Computed values

Compound, Space group, Case, Functional, Remark, Highest zone-center phonon [cm⁻¹], observed
Cl2CrO2Sr2, I4/mmm, in the Sr2CoO2Cl2 lattice, DFT-r2SCAN, without LO-TO splitting, 542, -
Ru3CuAl4, P4/mmm, -, DFT-PBEsol, without LO-TO splitting, 360, -
AsAuSe, Cm, -, rVV10, without LO-TO splitting, 195, -
AgBaBiSr, F-43m, 6 GPa, BLYP, without LO-TO splitting, 109, -
CdHgSe3Zn, Cc, "+2% [010] uniaxial strain, lateral dimensions fixed", DFT-HSE06, without LO-TO splitting, 195, -
Cu5In, C2/m, -, DFT-PBEsol, without LO-TO splitting, 237, -
BaCaMg, I4mm, -1% biaxial strain in the (110) plane, DFT-HSE06, without LO-TO splitting, 183, -
AuCoP, F-43m, -, DFT-PBEsol, without LO-TO splitting, 275, -
InRb2SbTe4, P2/m, -, PET-MAD-S 1.6 (machine-learned potential), without LO-TO splitting, 148, -
SSnTe7Zr3, P3m1, -3.6% equibiaxial strain in (0001), r²SCAN+rVV10, without LO-TO splitting, 291, -
AlIrRhZn, F-43m, -2.4% equibiaxial strain in (110), SevenNet-l3i5 (machine-learned potential), without LO-TO splitting, 314, -
rhombohedral perovskite KNbO3, -, -, DFT-r2SCAN, without LO-TO splitting, 591, highest zone-centre phonon = 600 cm⁻¹ (A1(TO) frequency)
Ti3MoAl2C2, P3m1, -, DFT-PBEsol, without LO-TO splitting, 688, -
BiKMg, P4/nmm, 8 GPa, DFT-r2SCAN, without LO-TO splitting, 299, -
F6Fr2InNa, Fm-3m, -, DFT-HSE06, without LO-TO splitting, 464, -
BeS5Se3Zn7, P3m1, -, DFT-PBEsol, without LO-TO splitting, 588, -
InAlSTe, Pm, -1% biaxial strain in the (001) plane, DFT-PBEsol, without LO-TO splitting, 413, -
HfNi2Si2, I4/mmm, 15 GPa, DFT-r2SCAN, without LO-TO splitting, 580, -
Ag2O4PTl, I-42m, in the Na2TlPO4 lattice, DFT-HSE06, without LO-TO splitting, 996, -
Be2Zn, Fd-3m, -, HISS+SOC, without LO-TO splitting, 770, -
SnSTe, R-3m, -, r²SCAN+D3(BJ), without LO-TO splitting, 299, -
HfMgPd2, Fm-3m, -, PET-OMat-S (machine-learned potential), without LO-TO splitting, 254, -
HfN3TiV, P3m1, +1.6% equibiaxial strain in (0001), DFT-PBEsol, without LO-TO splitting, 577, -
Au2Cu2InSn, I4mm, -, DFT-r2SCAN, without LO-TO splitting, 172, -